compound & space group & system & experiment & functional & result \\
\hline
wurtzite InSb & P63mc & - & InSb (F-43m): volume 33.98 Å³/atom (diffraction) & LDA & volume 33.1 Å³ per atom \\
cubic KNbO$_{3}$ & - & - & KNbO3 (Amm2): refractive index 2.3 & rSCAN & onset of strong absorption (10 per μm) 2.826 eV; reflectance at 589 nm 20.04 %; refractive index at 589 nm 2.621; extinction coefficient at 589 nm 0.000; refractive index at 193 nm 1.168; extinction coefficient at 193 nm 0.275 \\
CdPb$_{3}$Se$_{4}$ & I4/mmm & chemically ordered, I4/mmm & - & r²SCAN & density of states within about 0.4 eV of the Fermi level 0.049 states/eV per atom; energy relative to the P4/mmm order 3.818 meV/atom \\
LuOPV & Pmma & in the unit cell of LuVAsO & - & r²SCAN & net magnetic moment 0.00 μB per atom \\
B11 AuTi & P4/nmm & uniaxially strained by -0.8% along [001] & - & SCAN & density of states within about 0.2 eV of the Fermi level 0.514 states/eV per atom; mean Fermi velocity 4.118 10⁵ m/s; energy relative to the unstrained cell 0.312 meV/atom; uniaxial stress, positive in tension -0.637 GPa \\
Cd$_{4}$PbSe$_{5}$ & Imm2 & uniaxially strained by -3% along [001] & - & r²SCAN & volume 30.6 Å³ per atom \\
NbNi$_{2}$TiZn$_{2}$ & P-3m1 & - & - & PET-OMat-S (machine-learned potential) & formation energy -0.27 eV per atom \\
D03 AlFe$_{3}$ & - & uniaxially strained by +0.75% along [110] & unstrained AlFe3 (D03, Fm-3m): ordered moment 1.46 μB (for Fe, Fe1 site) & PBEsol+SOC & density of states within about 0.2 eV of the Fermi level 0.888 states/eV per atom; largest spin moment on one atom 2.310 μB; largest orbital moment on one atom, in size 0.061 μB \\
CH$_{3}$N$_{3}$O$_{2}$Se & P-1 & - & - & rVV10 & lowest optical phonon at the zone centre (negative if imaginary) 51.22 cm⁻¹ \\
BiOPS$_{2}$ & P4/nmm & - & - & rev-vdW-DF2 & volume 18.2 Å³ per atom \\
O$_{3}$PbSn & Fd-3m & under 2 GPa & O3PbSn (Fd-3m) at ambient pressure: volume 15.39 Å³/atom (diffraction) & r²SCAN & volume 14.8 Å³ per atom \\
Ir$_{2}$Sc$_{4}$Tl & R-3m & - & - & LDA & density of states within about 0.2 eV of the Fermi level 0.586 states/eV per atom \\
Br$_{2}$Cl$_{2}$K$_{2}$Mg & I4/mmm & - & - & PET-MAD-S 1.6 (machine-learned potential) & shear modulus (Hill average) 12.73 GPa; Young's modulus (Hill average) 32.31 GPa; elastic constant C11 47.72 GPa; elastic constant C12 13.05 GPa; elastic constant C13 12.26 GPa; elastic constant C33 40.20 GPa \\
IrNiSi4 & R-3m & +0.8% uniaxial strain along [0001] & - & LDA & density of states within about 0.2 eV of the Fermi level 0.224 states/eV per atom; energy relative to the unstrained cell 0.590 meV/atom; uniaxial stress, positive in tension 1.464 GPa \\
Au$_{3}$In$_{2}$ & P-3m1 & - & - & r²SCAN & volume 21.2 Å³ per atom \\
Pt$_{2}$ScZn & P4/mmm & - & - & MACE-MPA-0 (machine-learned potential) & shear modulus (Hill average) 40.67 GPa; Young's modulus (Hill average) 111.9 GPa; elastic constant C11 165.5 GPa; elastic constant C12 153.3 GPa; elastic constant C13 110.5 GPa; elastic constant C33 285.7 GPa \\